Experimentally, undoped CoPS (pyrite-type derivative, tetragonal) has a band gap of 0.4 eV (298 K). Fe_Co in CoPS (space group Pca2₁, #29) (1-in-8 replacement) was studied in HSE06, where its calculated maximum gap around the Fermi energy equals 1.538 eV, its calculated ε(lowest unoccupied) − ε(highest occupied) equals 1.538 eV, its total spin magnetic moment of the cell equals 1 μB and its highest spin moment of any atom equals 1.293 μB.

Within B3LYP, Ga_In in AgInSSe (space group I2₁2₁2₁, #24) (1-in-8 replacement) is found to have a calculated maximum gap around the Fermi energy of 1.461 eV and a calculated ε(lowest unoccupied) − ε(highest occupied) of 1.461 eV.

Within HSE06, In₅GaP₅As (space group P3m1, #156) is found to have a calculated maximum gap around the Fermi energy of 0.917 eV and a calculated ε(lowest unoccupied) − ε(highest occupied) of 0.917 eV.

Within GFN1-xTB (tight binding), Liᵢ⁰ in ordered WS₀.₅Se₁.₅ (space group Imm2, #44) (periodic cell with 24 atoms) (remark: doubtful: the cells may differ in a second way, such as a distortion that only some of them made, so their differences needn't come from the stated change) is found to have a calculated maximum gap around the Fermi energy of 0.369 eV.

Within r2SCAN, LaBiO₄ (space group P2₁/c, #14) is found to have a calculated maximum gap around the Fermi energy of 1.854 eV and a calculated ε(lowest unoccupied) − ε(highest occupied) of 1.354 eV.

Within HSE06, Zr_Hf (10-fold site) in HfNiSi (space group R-3m, #166) (x_Zr = 25%) is found to have a calculated maximum gap around the Fermi energy of 0.407 eV and a calculated ε(lowest unoccupied) − ε(highest occupied) of 0.407 eV.

La_Y in Y₂ScN₃ (space group P-3m1, #164) (1-in-18 replacement) was studied in CAM-B3LYP, where its calculated maximum gap around the Fermi energy equals 3.783 eV and its calculated ε(lowest unoccupied) − ε(highest occupied) equals 3.783 eV.

Pb_Sn in Be₂Sn₂P₃As (space group C2, #5) (1-in-12 replacement) was studied in r2SCAN, where its calculated maximum gap around the Fermi energy equals 0.936 eV and its calculated ε(lowest unoccupied) − ε(highest occupied) equals 0.936 eV.

Within HSE06, Ir₃In₇ (space group Im-3m, #229) is found to have a calculated maximum gap around the Fermi energy of 0.316 eV and a calculated ε(lowest unoccupied) − ε(highest occupied) of 0.316 eV.

Within optB88-vdW, ScZnCrO4 (space group Imma) is found to have a calculated maximum gap around the Fermi energy of 1.670 eV and a calculated ε(lowest unoccupied) − ε(highest occupied) of 1.670 eV.

Within HSE06+D3(BJ), a neutral I vacancy in Zr2IBr5 (space group Amm2) (32-atom cell) is found to have a calculated maximum gap around the Fermi energy of 0.260 eV and a calculated ε(lowest unoccupied) − ε(highest occupied) of 0.000 eV.

When undoped CaMoO4 (tetragonal scheelite, I41/a) is measured, the band gap is 3.79 eV (powder, UV-vis diffuse reflectance). Within r2SCAN, Cr substituting for Ca in scheelite-type CaMoO4 (space group I41/a) (1 in 4) (remark: doubtful) is found to have a calculated maximum gap around the Fermi energy of 1.254 eV.

Within HISS, Y substituting for Sc in CaScCuS3 (space group Cmcm) (1 in 6) is found to have a calculated maximum gap around the Fermi energy of 2.403 eV and a calculated ε(lowest unoccupied) − ε(highest occupied) of 2.403 eV.

A neutral O vacancy (2-fold site) in Ba2SrV2O8 (space group R-3m) (26-atom cell) was studied in PBEsol (remark: doubtful: the cell's symmetry or starting geometry may have kept it from a lower structure), where its calculated maximum gap around the Fermi energy equals 2.705 eV and its calculated ε(lowest unoccupied) − ε(highest occupied) equals 0.769 eV.

Within PBEsol, Hᵢ⁰ in CdZn₇S₇Se (space group Pm, #6) (periodic cell with 32 atoms) is found to have a calculated maximum gap around the Fermi energy of 1.335 eV and a calculated ε(lowest unoccupied) − ε(highest occupied) of 0.000 eV.

S_O (3-fold site) in ordered Sn₀.₅Si₀.₅O₂ (space group Cmmm, #65) (1-in-16 replacement) was studied in PBEsol, where its calculated maximum gap around the Fermi energy equals 1.218 eV and its calculated ε(lowest unoccupied) − ε(highest occupied) equals 1.218 eV.